DFT results

Q: What does BLYP give for epsilon-In2S3 (ε_biax = +0.8% in the (0001) plane)?
A: The mean atomic volume is 25.1 Å^3/atom.
As measured, unstrained In2S3 (R-3c) has a volume of 21.83 Å³/atom (diffraction).

Task: estimate the optB88-vdW result for GeTaCSn (Pmm2, no. 25).
Answer: formation enthalpy 0.58 eV per atom